Simulation summary

When Mg2Ag3PdZn2 (Fmmm, no. 69) is calculated with HSE06, the density of states within about 0.4 eV of the Fermi energy is 0.271 states/eV per atom and the max. Γ phonon freq. (computed cell) is 264.3 cm^-1. We ran MS-PBEl on PbCdSn2S4 (C2/m, no. 12) and found that its electron band mass is 0.29 m_0. When the (100) facet of Si2CGe (C2, no. 5) (12.0 Å thin film) is calculated with HSE06, the ionization potential is 5.3 eV. We ran TM on H4CoO2Br2 (C2/m, no. 12) and found that its maximum local spin moment is 2.576 μ_B. We ran r2SCAN on Hf2NiAsP (P63/mmc) and found that its heat of formation is -1.2 eV per atom. We ran r²SCAN+rVV10 on a neutral selenium-on-sulfur antisite (Se_S) (site 3 of 3) in Hf5S3Se5Te2 (P3m1, no. 156) (simulation box of 45 atoms) and found that its density of states within about 0.4 eV of the Fermi energy is 0.196 states/eV per atom. We ran B1WC on Ba2LaRuO6 (P-1, no. 2) (remark: not the ground state) and found that its calculated largest Eg near the Fermi energy is 1.906 eV, its calculated energy of the lowest unoccupied state relative to the highest occupied state is 1.906 eV and its maximum local spin moment is 2.110 μ_B. Measurements on it find an ordered moment of 1.96 μB (powder, for Ru, neutron diffraction). When ScTi2Ir9 (P4/mmm, no. 123) is calculated with PBEsol, the heat of formation is -0.7 eV per atom. When aluminum-site gold (Au_Al) in G-phase MnAl12 (dopant: Au, 8.33%) is calculated with LAK, the density of states within about 0.4 eV of the Fermi energy is 0.400 states/eV per atom. When the (010) surface of SnSi8C (Cm) (3.7 Å film) is calculated with PBEsol, the surface energy per unit area is 1.0 J m-2. When zinc-site copper (Cu_Zn) in Be3ZnSe4 (P-43m, no. 215) (site fraction 1/8) is calculated with PBEsol (remark: doubtful), the total spin magnetic moment of the cell is 0.244 μ_B and the maximum local spin moment is 0.069 μ_B. We ran PBEsol on the (11-20) surface of Mg4RhPd2Au (R-3m) (6.7 Å film) (remark: doubtful) and found that its density of states within about 0.2 eV of the Fermi energy is 0.439 states/eV per atom. We ran r²SCAN+rVV10+SOC on germanium-site silicon (Si_Ge) (site 2 of 4) in La2NiCuGe4 (C2, no. 5) (site fraction 1/16) and found that its density of states within about 0.4 eV of the Fermi energy is 0.335 states/eV per atom. We ran r2SCAN on Al substituting for Zn (site 2 of 3) in Mg2Zn5Te7 (Imm2) (1 in 10) (remark: doubtful) and found that its ΔE_sub is 1.4 eV. When W5GeSi9 (I4mm) is calculated with PBEsol, the heat of formation is -0.4 eV per atom. We ran PBEsol on Rh substituting for Mo in wolframite-type NiMoO4 (P2/c) (1 in 8) (remark: not the ground state; doubtful: the moment doesn't fit the electron count, so bands are partly filled on this k-mesh) and found that its total spin magnetic moment of the cell is 14.89 μ_B and its maximum local spin moment is 1.430 μ_B. When ZrMnGe2 (P4/nmm, no. 129) is calculated with PBEsol, the elastic stiffness constant C13 is 90.82 GPa, the elastic stiffness constant C33 is 189.9 GPa, the elastic stiffness constant C44 is 107.5 GPa, the maximum local spin moment is 2.095 μ_B, the Poisson's ratio (Hill) is 0.239 and the polycrystalline P-wave velocity is 5.761 km/s. We ran TASK on the (001) surface of SrAgBi (P4/nmm) (22.5 Å film) and found that its calculated band gap Eg is 0.3 eV. When copper-site silver (Ag_Cu) (site 3 of 3) in PdCu6 (R-3m, no. 166) (site fraction 1/24) is calculated with PBEsol, the ΔE_sub is 0.2 eV. We ran MACE-MPA-0 (machine-learned potential) on CoAsTe (P213, no. 198) and found that its bulk modulus is 110 GPa. When Al2S2Se (C2/m) is calculated with rVV10, the electron band mass is 0.65 m_0. We ran LC-ωPBE on sodium metathioborate (R-3c, no. 167) and found that its calculated largest Eg near the Fermi energy is 8.568 eV and its calculated energy of the lowest unoccupied state relative to the highest occupied state is 8.568 eV. When the (100) surface of Nb5Pd2 (I4/mmm) (6.6 Å film) is calculated with PBEsol, the density of states within about 0.2 eV of the Fermi energy is 1.361 states/eV per atom. We ran r2SCAN on lanthanum-site strontium (Sr_La) (next to 3 S and 3 Se) in La8AsSe4S3 (R-3m, no. 166) (site fraction 1/16) and found that its density of states within about 0.4 eV of the Fermi energy is 0.491 states/eV per atom. When Sc8SiAs3Te4 (R-3m, no. 166) is calculated with rVV10, the density of states within about 0.4 eV of the Fermi energy is 0.428 states/eV per atom. When Mo substituting for Zr (site 3 of 3) in Zr5C3N2 (C2/m) (1 in 15) is calculated with LDA, the density of states within about 0.4 eV of the Fermi energy is 0.262 states/eV per atom. We ran PBEsol on molybdenum-site iron (Fe_Mo) in TaMo2 (I4/mmm, no. 139) (site fraction 1/18) and found that its ΔE_sub is 1.0 eV. We ran HSE06@PBE on a 2D sheet of Sn2S3Se (Cm, no. 8) (2 ML) and found that its calculated band gap Eg is 1.8 eV. We ran r2SCAN on the (001) facet of PdNi2Sn4 (C2/m, no. 12) (15.2 Å thin film) and found that its density of states within about 0.2 eV of the Fermi energy is 0.541 states/eV per atom. We ran PBEsol on MgCu2GeSe4 (I-42m, no. 121) and found that its polycrystalline shear modulus in the Voigt-Reuss-Hill approximation is 22.87 GPa, its E_VRH is 61.35 GPa, its elastic stiffness constant C11 is 84.36 GPa, its elastic stiffness constant C12 is 58.12 GPa, its elastic stiffness constant C13 is 54.01 GPa and its elastic stiffness constant C33 is 79.49 GPa. When germanium-site arsenic (As_Ge) in Hf2Ge (I4/mcm, no. 140) (site fraction 1/8) is calculated with PET-MAD-S 1.6 (machine-learned potential), the ΔE_sub is -0.4 eV. When the (11-20) facet of FeCo3 (R-3m, no. 166) (4.9 Å thin film) is calculated with PBEsol, the mean nearest-neighbor separation is 2.363 angstrom, the film thickness t from the outermost nuclear positions is 3.784 angstrom and the smallest interatomic separation is 2.346 angstrom.